First-principles data

Crystal, Space group, Case, Theory, EA [eV], measured
wurtzite GaN, P63mc, "(10-10) surface, 8.4 Å film", HSE06@PBE, 3.89, "electron affinity = 4.06 eV ((10-10) face, scanning tunnelling spectroscopy in vacuum)"